Within GGA-PBEsol, In₃GaP₃Sb in Pmm2, no. 25 is found to have a ΔHf of -0.2 eV/atom.
InAl₅N₅P in P3m1, no. 156 was studied in MACE-MPA-0 (machine-learned potential), where its arithmetic mean of the Voigt and Reuss shear moduli equals 61.02 GPa, its polycrystalline Young's modulus (Hill) equals 161.1 GPa, its elastic constant C11 equals 240.6 GPa, its elastic constant C12 equals 96.48 GPa, its elastic constant C13 equals 101.4 GPa and its elastic constant C33 equals 262.2 GPa.
Within rigid-ion Morse (force field), ordered Mg₀.₅Zn₀.₅O in Pmm2, no. 25 is found to have a volume of 9 Å³/atom.
Hf₃V₂S₂Se₈ in P3m1, no. 156 (+0.8% uniaxial deformation along [11̄00]) was studied in PBE+D3(BJ), where its volume equals 22 Å³/atom.
Within PBE+D3(BJ), CaMg2Bi2 in P-3m1 (remark: without LO-TO splitting) is found to have a top zone-centre optical mode of 242 cm-1.
Within PET-OMat-S (machine-learned potential), the potassium lithium vanadium sulfide K₂LiVS₄ in Fddd, no. 70 is found to have a volume of 27 Å³/atom.
An atomically thin sheet of HfSSe was studied in GGA-PBE, where its harmonic mean of the directional hole effective masses equals 0.197 m0.
the cadmium indium sulfide CdIn₂S₄ in Fd3̄m, no. 227 was studied in GGA-PBEsol, where its calculated lowest direct band-gap energy E_dir equals 1.318 eV. In the lab, it shows a smallest direct gap of 2.5 eV (300 K, reflectivity).
Within GGA-PBEsol, ZnSeO₃ in Pbca, no. 61 (+0.75% uniaxial deformation along [100]) is found to have an a of 6.241 Å, a unit-cell edge length b of 11.93 Å, a c of 7.251 Å, a volumetric mass density of 4.732 g/cc, an average nearest-neighbor distance ⟨dNN⟩ of 1.778 Å and a d_min(Se–first shell) of 1.713 Å. Measurements on ZnSeO3 (Pbca) find a = 6.225, b = 11.976, c = 7.188 Å (diffraction, on the paper's own axes). Measurements on unstrained ZnSeO3 (β) find a density of 4.71 g/cm³.
Within PET-OMAD-S (machine-learned potential), Li3OCl in Pm-3m is found to have a volume of 11 Å³/atom.
intermetallic LaPt₅ in P6/mmm, no. 191 ([11̄00]–[112̄0] shear strain: +5.4%) was studied in rSCAN (remark: doubtful), where its DOS within ~0.2 eV of EF equals 0.691 states/eV per atom.
Within PET-MAD-S 1.6 (machine-learned potential), the barium lanthanum tantalum oxide Ba₂LaTaO₆ in C2/m, no. 12 is found to have a volume of 16 Å³/atom.
intermetallic RuPtCu₂Al₈ in C2, no. 5 was studied in GGA-PBE, where its a equals 7.941 Å, its unit-cell edge length b equals 6.044 Å, its c equals 7.900 Å, its volumetric mass density equals 5.702 g/cc, its average nearest-neighbor distance ⟨dNN⟩ equals 2.558 Å and its β angle of the conventional unit cell equals 101.0 °.
Cs₃HBr₂ in P6̄m2, no. 187 was studied in PET-MAD-S 1.6 (machine-learned potential) (remark: without LO-TO splitting), where its top zone-centre optical mode equals 524 cm-1.
Within HSEsol, ordered In₀.₅Ga₀.₅Sb in P3m1, no. 156 (+3% uniaxial deformation along [11̄00]) (remark: doubtful: the step to a band edge, which was taken from another method's bands, may not hold here) is found to have a calculated electronic band gap of 0.0 eV. Measurements on unstrained In0.5Ga0.5Sb (alloy, F-43m) find a band gap of 0.34 eV.
GeSiCSn in Pmm2 (at 12 GPa) was studied in SCAN, where its calculated electronic band gap equals 0.0 eV.
Within r2SCAN meta-GGA, ilmenite-type MnGeO₃ in R3̄, no. 148 (at 20 GPa) is found to have a calculated electronic band gap of 2.3 eV.
Within GGA-PBEsol, BaYCuCoO₅ in P4mm, no. 99 (remark: doubtful) is found to have a DOS within ~0.2 eV of EF of 0.390 states/eV per atom and a DOS spin polarization near EF of -32.60 %.
Within GGA-PBE, CuAu-ordered Ga2SbAs in P-4m2 (-0.5% biaxial strain in the (001) plane) is found to have an out-of-plane strain normal to (001) of 0.414 %.
B33 CuZr was studied in DFT-LDA, where its DOS within ~0.2 eV of EF equals 1.008 states/eV per atom and its mean Fermi velocity ⟨vF⟩ equals 2.268 10⁵ m/s.
the lanthanum aluminum oxide LaAlO₃ in Imma, no. 74 was studied in GGA-PBEsol (remark: doubtful), where its harmonic mean of the directional hole effective masses equals 1.536 m0.
ordered Ge₀.₁₂₅Si₀.₈₇₅ in P4̄m2, no. 115 ((001)-plane biaxial strain: -1%) was studied in GGA-PBE, where its lowest q = 0 optical phonon frequency ν_opt (minus sign if imaginary) equals 100.7 cm-1.
the titanium tungsten nitride TiWN₂ in R3̄m, no. 166 was studied in PET-OMat-S (machine-learned potential), where its volume equals 10 Å³/atom.
the copper indium aluminum oxide Cu₃In₂AlO₆ in C2/m, no. 12 was studied in SevenNet-0 (machine-learned potential), where its lowest q = 0 optical phonon frequency ν_opt (minus sign if imaginary) equals 69.23 cm-1.